* monoclinic Cs2Cd2SnTe4 (C2/m, No. 12), uniaxial [100] strain of -3%: DFT-r2SCAN (remark: without LO-TO splitting) highest zone-center phonon frequency 161 cm⁻¹
* tetragonal zircon bismuth vanadate (I4_1/amd, No. 141), biaxial ε∥ = -1.6%, (001) plane: DFT-PBEsol (remark: without LO-TO splitting) highest zone-center phonon frequency 877 cm⁻¹ [measured: unstrained BiVO4 (I41/amd): highest zone-centre phonon 858 cm⁻¹ (Raman)]
* orthorhombic BiMoN3 (Cmcm, No. 63), biaxial ε∥ = -2%, (001) plane: DFT-PBEsol (remark: without LO-TO splitting) highest zone-center phonon frequency 867 cm⁻¹
* LaAlPAs (R3m), on the lattice of TlAlPAs: DFT-r2SCAN (remark: without LO-TO splitting) highest zone-center phonon frequency 500 cm⁻¹
* trigonal Ti6O (P-31m, No. 162): DFT-PBEsol (remark: without LO-TO splitting) highest zone-center phonon frequency 516 cm⁻¹
* tetragonal TiAu4Al3 (P4/mmm, No. 123): DFT-HSE06 (remark: without LO-TO splitting) highest zone-center phonon frequency 276 cm⁻¹
* monoclinic ordered Sn0.125Ge0.125Si0.75 (Pm, No. 6), +0.75% [100]/[001] shear strain: DFT-PBEsol (remark: without LO-TO splitting) highest zone-center phonon frequency 492 cm⁻¹
* monoclinic potassium fluoroselenite (KSeO2F) (P2_1/m, No. 11): DFT-HSE06 (remark: without LO-TO splitting) highest zone-center phonon frequency 936 cm⁻¹
* tetragonal ZrAgGa2 (P4/mmm, No. 123), at p = 1.5 GPa: SG4 (remark: without LO-TO splitting) highest zone-center phonon frequency 233 cm⁻¹
* enargite Cu3AsS4, biaxial ε∥ = +1%, (100) plane: MACE-MPA-0 (machine-learned potential) (remark: without LO-TO splitting) highest zone-center phonon frequency 291 cm⁻¹
* Ba4Li3AgSb4 (Imm2): DFT-PBEsol (remark: without LO-TO splitting) highest zone-center phonon frequency 354 cm⁻¹
* tetragonal BaScO2F (P4/mmm, No. 123): DFT-PBEsol (remark: without LO-TO splitting) highest zone-center phonon frequency 503 cm⁻¹
* tetragonal ordered Sn0.1Ge0.3Si0.6 (I-4m2, No. 119): GFN1-xTB (tight binding) (remark: without LO-TO splitting) highest zone-center phonon frequency 461 cm⁻¹
* Cu3Ir4Si2 (P-3m1): DFT-PBEsol (remark: without LO-TO splitting) highest zone-center phonon frequency 326 cm⁻¹
* tetragonal ordered MgS0.5Te0.5 (I-42d, No. 122): DFT-r2SCAN (remark: without LO-TO splitting) highest zone-center phonon frequency 330 cm⁻¹
* tetragonal hafnium oxide, at p = 2.5 GPa: DFT-PBEsol (remark: without LO-TO splitting) highest zone-center phonon frequency 680 cm⁻¹ [measured: HfO2 (monoclinic, P21/c) at ambient pressure: highest zone-centre phonon 774 cm⁻¹ (highest Raman-active mode, Raman spectroscopy)]
* orthorhombic Zr2PdSi2 (Immm, No. 71): SevenNet-0 (machine-learned potential) (remark: without LO-TO splitting) highest zone-center phonon frequency 425 cm⁻¹
* BaMgRh2N2 (P4/mmm), on the lattice of CaMgRh2N2: PET-OMAD-S (machine-learned potential) (remark: without LO-TO splitting) highest zone-center phonon frequency 747 cm⁻¹
* tetragonal ordered Hf3Mo0.5W0.5Co2 (I4/mmm, No. 139), at the lattice parameters of Al6MoWCo4: PET-OMat-S (machine-learned potential) (remark: without LO-TO splitting) highest zone-center phonon frequency 288 cm⁻¹
* monoclinic KLa2NbO6 (C2/m, No. 12): PET-OMat-S (machine-learned potential) (remark: without LO-TO splitting) highest zone-center phonon frequency 762 cm⁻¹
* orthorhombic Sc2TiN3 (Immm, No. 71): DFT-HSE06 (remark: without LO-TO splitting) highest zone-center phonon frequency 607 cm⁻¹
* tetragonal MgIn2SnAs4 (I-42m, No. 121), biaxial ε∥ = +1%, (001) plane: DFT-HSE06 (remark: without LO-TO splitting) highest zone-center phonon frequency 281 cm⁻¹
* A15 Cr3Pt (Pm-3n, No. 223), at p = 6 GPa: PET-MAD-S 1.6 (machine-learned potential) (remark: without LO-TO splitting) highest zone-center phonon frequency 246 cm⁻¹
* hexagonal SrCuSn (P6_3/mmc, No. 194): optB88-vdW (remark: without LO-TO splitting) highest zone-center phonon frequency 177 cm⁻¹
* orthorhombic PbSnSeS (Pmm2, No. 25), biaxial ε∥ = +3%, (100) plane: DFT-PBEsol (remark: without LO-TO splitting) highest zone-center phonon frequency 200 cm⁻¹
* tetragonal indium bismuthide (InBi) (P4/nmm, No. 129), +0.75% [100]/[001] shear strain: DFT-HSE06 (remark: without LO-TO splitting) highest zone-center phonon frequency 129 cm⁻¹
* monoclinic ordered InSb0.75P0.25 (Cm, No. 8), uniaxial [001] strain of +1%: DFT-r2SCAN (remark: without LO-TO splitting) highest zone-center phonon frequency 281 cm⁻¹
* trigonal Sr2CaO3 (P-3m1, No. 164), (0001) biaxial strain, ε∥ = +1%, ε⊥ = 0: rigid-ion Morse (force field) (remark: without LO-TO splitting) highest zone-center phonon frequency 492 cm⁻¹
* orthorhombic strontium zinc oxide (SrZnO2) (Pnma, No. 62), at p = 12 GPa: DFT-r2SCAN (remark: without LO-TO splitting) highest zone-center phonon frequency 631 cm⁻¹
* monoclinic barium pyrophosphate (Ba2P2O7) (C2/m, No. 12): MACE-MPA-0+D3(BJ) (machine-learned potential) (remark: without LO-TO splitting) highest zone-center phonon frequency 1036 cm⁻¹
* rhombohedral CoNiGeSi3 (R3m, No. 160), uniaxial [0001] strain of -0.8%: DFT-PBEsol (remark: without LO-TO splitting) highest zone-center phonon frequency 382 cm⁻¹
* Ba2RuRhGe2 (P-4m2): DFT-r2SCAN (remark: doubtful: it relaxed to a cell whose proportions differ from the given one's by over 8%; without LO-TO splitting) highest zone-center phonon frequency 263 cm⁻¹